Calculations on niobium phosphide (NbP) [P-6m2] with PET-OMat-S (machine-learned potential) yield a compression modulus of 184 GPa. In experiments on NbP (I41md), the bulk modulus is 207 GPa (synchrotron XRD in a diamond anvil cell).
With MACE-MPA-0 (machine-learned potential), we obtain for Rb4VS4 [P-43m] a compression modulus of 9 GPa.
Calculations on SnGeC6 [P-42m] with GGA-PBE yield a compression modulus of 219 GPa.
Calculations on Au3Cu3Sn2 [Pm] with PET-OMat-S (machine-learned potential) yield a compression modulus of 90 GPa.